{"formula": "Mg2Ag6B", "sg": "#225", "xc": "PET-MAD-S 1.6 (machine-learned potential)", "Hill-averaged shear modulus G_H [GPa]": 9.95, "Hill Young's modulus E_H [GPa]": 28.73, "elastic stiffness coefficient c11 [GPa]": 103.1, "elastic stiffness coefficient c12 [GPa]": 76.59, "elastic stiffness coefficient c44 [GPa]": 8.19, "Poisson's ratio ν_H in the Hill approximation": 0.444}
{"formula": "HfNb2Mo5", "sg": "I4/mmm", "xc": "PET-OMAD-S (machine-learned potential)", "E_f [eV per atom]": -0.06}
{"formula": "CoNiAl2", "sg": "#26", "xc": "GGA-PBEsol", "lowest zone-center optical phonon frequency (negative if imaginary) [cm⁻¹]": 70.00}
{"formula": "Ta2FeCoPd4", "sg": "#65", "xc": "HSE06 hybrid DFT", "net magnetization [Bohr magnetons per atom]": 0.57}
{"formula": "Hg5SSeTe3", "sg": "#160", "case": "+2% axial strain along [0001] at fixed cross-section", "xc": "SOGGA", "calculated energy band gap [eV]": 0.00}
{"formula": "NaIn2ClBr2", "sg": "#139", "xc": "HSE06 hybrid DFT", "lowest zone-center optical phonon frequency (negative if imaginary) [cm⁻¹]": -68.82}
{"formula": "CaLa2Ga3", "sg": "#123", "xc": "GGA-PBEsol", "remark": "without LO-TO splitting", "highest-frequency Γ mode without LO–TO splitting [cm⁻¹]": 181}
{"formula": "In7P2AsSb4", "sg": "#160", "xc": "GGA-PBEsol", "remark": "doubtful", "c-axis component of the lattice thermal conductivity tensor at room temperature [W/(m K)]": 6.439}
{"formula": "NiCuAs2", "sg": "#164", "xc": "GGA-PBEsol", "volume per atom [Å³ per atom]": 14.7}
{"formula": "beta-tellurium(VI) oxide", "case": "(0001) in-plane biaxial strain of +2.4%", "xc": "HSE06 hybrid DFT", "calculated direct band gap [eV]": 2.772}
{"formula": "PtPdNi2Si2", "sg": "#99", "case": "uniaxially strained by +0.8% along [001]", "xc": "GGA-PBEsol", "density of states N(E) averaged over approximately E_F ± 0.2 eV [states/eV per atom]": 0.164, "ħω_p (directional average) [eV]": 3.564, "ħω_p,ab [eV]": 3.741, "unscreened plasma frequency along c [eV]": 3.180, "directionally averaged resistivity–mean free path product [10⁻¹⁶ Ω m²]": 27.48, "bulk resistivity × MFP, basal plane [10⁻¹⁶ Ω m²]": 24.67}
{"formula": "ScPt2Zn3", "sg": "#191", "xc": "vdW-DF-C09", "volume per atom [Å³ per atom]": 15.9}
{"formula": "Sn3Pt2S8Se2", "sg": "P3m1", "xc": "rVV10", "Hill-averaged shear modulus G_H [GPa]": 23.50, "Hill Young's modulus E_H [GPa]": 59.50, "elastic stiffness coefficient c11 [GPa]": 135.9, "elastic stiffness coefficient c12 [GPa]": 40.57, "elastic stiffness coefficient c13 [GPa]": 22.81, "elastic stiffness coefficient c33 [GPa]": 33.03}
{"formula": "SrLaCdIn", "sg": "#216", "xc": "r2SCAN meta-GGA", "E_f [eV per atom]": -0.50}
{"formula": "ZnAg", "sg": "#166", "xc": "r2SCAN meta-GGA", "volume per atom [Å³ per atom]": 15.7, "measured": "ZnAg (Pm-3m): volume = 15.72 Å³/atom (diffraction)"}
{"formula": "InAlPAs", "sg": "#160", "xc": "AM05", "calculated direct band gap [eV]": 1.152}
{"formula": "NiCu2", "sg": "#164", "case": "uniaxially strained by +0.75% along [11-20]", "xc": "HSE06 hybrid DFT", "lowest zone-center optical phonon frequency (negative if imaginary) [cm⁻¹]": 99.38}
{"formula": "HfIr2Cu", "sg": "#139", "case": "constrained to the TaIr2Cu lattice", "xc": "r2SCAN meta-GGA", "density of states N(E) averaged over approximately E_F ± 0.2 eV [states/eV per atom]": 0.663, "Fermi-surface average of v_F [10⁵ m/s]": 4.216, "ħω_p (directional average) [eV]": 5.188, "ħω_p,ab [eV]": 5.454, "unscreened plasma frequency along c [eV]": 4.610, "directionally averaged resistivity–mean free path product [10⁻¹⁶ Ω m²]": 9.912}
{"formula": "Cd2AlNO2", "sg": "Cmc21", "xc": "r2SCAN meta-GGA", "calculated energy band gap [eV]": 1.17}
{"formula": "RbCdClBr2", "sg": "#11", "case": "(001) in-plane biaxial strain of -0.75%", "xc": "r2SCAN meta-GGA", "lowest zone-center optical phonon frequency (negative if imaginary) [cm⁻¹]": 39.74, "mean high-frequency relative permittivity": 3.052, "long-wavelength index of refraction (isotropic average)": 1.747}
{"formula": "In4BNP4", "sg": "R3m", "case": "on the lattice of Ga4BNP4", "xc": "TPSS", "density of states N(E) averaged over approximately E_F ± 0.2 eV [states/eV per atom]": 0.054}
{"formula": "D019 WCo3", "case": "(10-10) in-plane biaxial strain of -3%", "xc": "CHGNet 0.3.0 (machine-learned potential)", "E(ε) − E(0) [meV/atom]": 22.38, "mean in-plane stress (negative in compression) [GPa]": -10.54}
{"formula": "AlB4N5", "sg": "#82", "case": "(001) in-plane biaxial strain of +4.5%", "xc": "HSE06 hybrid DFT", "calculated energy band gap [eV]": 4.65}
{"formula": "Sb2Ga2S5Se", "sg": "C2", "xc": "r2SCAN meta-GGA", "volume per atom [Å³ per atom]": 26.1}